Calculated properties

NbMo in Pm3̄m, in the unit cell of WMo by SevenNet-l3i5 (machine-learned potential) (remark: without LO-TO splitting) => highest zone-center phonon 203 cm⁻¹
Ge3Sb4 in Fd-3m by optB88-vdW (remark: without LO-TO splitting) => highest zone-center phonon 166 cm⁻¹
Hf₂Si₃C₅ in P3m1, +2% (112̄0) biaxial strain by DFT (PBEsol) (remark: without LO-TO splitting) => highest zone-center phonon 836 cm⁻¹
AuBiS₂ in P6̄m2 by PET-OMAD-S (machine-learned potential) (remark: without LO-TO splitting) => highest zone-center phonon 405 cm⁻¹
rutile germanium dioxide, uniaxial strain ε = +1.6% along [100] by SevenNet-l3i5 (machine-learned potential) (remark: without LO-TO splitting) => highest zone-center phonon 785 cm⁻¹; vs measured: unstrained GeO2 (rutile-type, P42/mnm): highest zone-centre phonon = 873 cm⁻¹ (300 K, micro-Raman spectroscopy)
InSc₃N₄ in Pmm2 by r2SCAN+D3(BJ)-ATM (remark: without LO-TO splitting) => highest zone-center phonon 616 cm⁻¹
BaI2 in Pnma by DFT (PBEsol) (remark: without LO-TO splitting) => highest zone-center phonon 110 cm⁻¹
Pb₃ZrTi₂O₉ in Pm by MACE-MPA-0+D3(BJ) (machine-learned potential) (remark: without LO-TO splitting) => highest zone-center phonon 824 cm⁻¹
Cd3ZnSe4 in Cm by Stillinger-Weber (force field) (remark: without LO-TO splitting) => highest zone-center phonon 305 cm⁻¹
SiGe in P-3m1, +1.2% biaxial strain in the (0001) plane by DFT (PBEsol) (remark: without LO-TO splitting) => highest zone-center phonon 474 cm⁻¹; vs measured: Si0.5Ge0.5 (diamond-type random alloy, Fd-3m): highest zone-centre phonon = 490 cm⁻¹ (film, 300 K, Raman scattering)
MgLu2O4 in I4/mmm by SevenNet-l3i5 (machine-learned potential) (remark: without LO-TO splitting) => highest zone-center phonon 894 cm⁻¹
Sr₂ZrSnO₆ in I4/m by SevenNet-0 (machine-learned potential) (remark: without LO-TO splitting) => highest zone-center phonon 746 cm⁻¹
KAg2AuO2 in Imm2 by MACE-MPA-0 (machine-learned potential) (remark: doubtful: it relaxed to a cell whose proportions differ from the given one's by over 8%; without LO-TO splitting) => highest zone-center phonon 540 cm⁻¹
MoIr₂B₄ in Immm by MACE-MPA-0 (machine-learned potential) (remark: doubtful: it relaxed to a cell whose proportions differ from the given one's by over 8%; without LO-TO splitting) => highest zone-center phonon 714 cm⁻¹
TiSnS₄ in P3m1 by SevenNet-0+D3(BJ) (machine-learned potential) (remark: without LO-TO splitting) => highest zone-center phonon 340 cm⁻¹
WN2 in P-6m2, +2% uniaxial strain along [1-100] by DFT (r2SCAN) (remark: without LO-TO splitting) => highest zone-center phonon 1075 cm⁻¹